Simulation summary

Formula  Space group  Case  Functional  Result  measured
VPd₂Au  R3̄m, #166  -  WC  density of states within about 0.2 eV of the Fermi level 0.912 states/eV per atom; mean Fermi velocity 4.067 10⁵ m/s  -
Mn₆BGe₂  P6̄2m, #189  ε_[112̄0] = +0.5%, uniaxial  r2SCAN  mean transverse strain -0.128 %  -
HfTi₂C  Cmmm, #65  -  TASK  calculated band gap 0.00 eV  -
tetragonal SrSnO3  I4/mcm  -1.5% biaxial strain in the (001) plane  HSE06  volume 13.0 Å³ per atom  unstrained SrSnO3 (Pnma): volume 13.07 Å³/atom (diffraction)